{"compound": "SnPdS₄", "space_group": "P2/m", "method": "r²SCAN+D3(BJ)", "volume [Å³ per atom]": 20.5}
{"compound": "Sb₂Te₃", "space_group": "P-3m1", "method": "rev-vdW-DF2", "volume [Å³ per atom]": 33.5, "measured": "Sb2Te3 (R-3m): volume 31.24 Å³/atom (diffraction)"}
{"compound": "Hg2Al5In3Sb8Te2", "space_group": "Pm", "method": "PET-OMAD-S (machine-learned potential)", "volume [Å³ per atom]": 31.7}
{"compound": "ordered Zr₀.₂₅Ti₀.₇₅Pd₃", "space_group": "P-3m1", "method": "SevenNet-l3i5 (machine-learned potential)", "volume [Å³ per atom]": 15.5}
{"compound": "BiTa₃K₃CsO₁₂", "space_group": "R-3m", "method": "MACE-MPA-0 (machine-learned potential)", "volume [Å³ per atom]": 14.0}
{"compound": "Sc6PtSeS", "space_group": "P-6", "method": "DFT-LDA", "volume [Å³ per atom]": 18.3}
{"compound": "Ga₄PdIr₂Ba", "space_group": "R-3m", "method": "SevenNet-l3i5 (machine-learned potential)", "volume [Å³ per atom]": 19.2}
{"compound": "Ni₅MgP₂", "space_group": "Immm", "method": "SevenNet-0 (machine-learned potential)", "volume [Å³ per atom]": 12.3}